Simulation summary

spinel zinc gallate was studied in r2SCAN+U+rVV10, where its E$_{form}$ equals -2.10 eV per atom. A15 Nb$_3$Pb was studied in r²SCAN, where its E$_{form}$ equals 0.03 eV per atom. As measured, Nb3Pb (Pm-3n) has a formation enthalpy of -41.6 kJ/mol (high-temperature direct synthesis calorimetry). TiMoN2 (space group P63/mmc) was studied in r²SCAN, where its E$_{form}$ equals -1.12 eV per atom. Within PBE0, Zr$_{15}$TaO$_{32}$ (space group P1) is found to have an E$_{form}$ of -3.55 eV per atom. LaPt$_5$Ge$_2$ (space group Immm) was studied in r²SCAN, where its E$_{form}$ equals -0.78 eV per atom. Ba$_8$W$_7$N$_{24}$Te (space group P1) was studied in HSE, where its E$_{form}$ equals -0.47 eV per atom. Within r²SCAN, MnAl$_6$Si$_2$ (space group P-62m) is found to have an E$_{form}$ of 0.03 eV per atom. Within r²SCAN, PdZn$_7$Ge$_8$As$_{12}$P$_4$ (space group P1) is found to have an E$_{form}$ of -0.21 eV per atom.